Na<sub>2</sub>Zn<sub>2</sub>Se<sub>3</sub> (space group C2/c, monoclinic) by HSE06 -> calculated least direct gap 2.57 eV
Cu2GaAlSe2S2 (space group C2) by HSE06 -> calculated least direct gap 2.18 eV, calculated band gap with spin-orbit coupling 2.16 eV
SrGa<sub>2</sub>Te<sub>4</sub> (space group I422, tetragonal) by HSE06 -> calculated least direct gap 1.36 eV, calculated band gap with spin-orbit coupling 0.84 eV; vs expt.: SrGa2Te4 (I4/mcm): band gap = 0.93 eV (powder, 295 K, diffuse reflectance)
Ba<sub>3</sub>GeO (space group Pnma, orthorhombic) by HSE06 -> calculated least direct gap 0.60 eV, calculated band gap with spin-orbit coupling 0.59 eV; vs expt.: optical gap = 0.58 eV (at an unstated temperature, by diffuse reflectance, on a polycrystal), band gap = 0.58 eV (orthorhombic inverse perovskite, ceramic, 300 K, diffuse reflectance)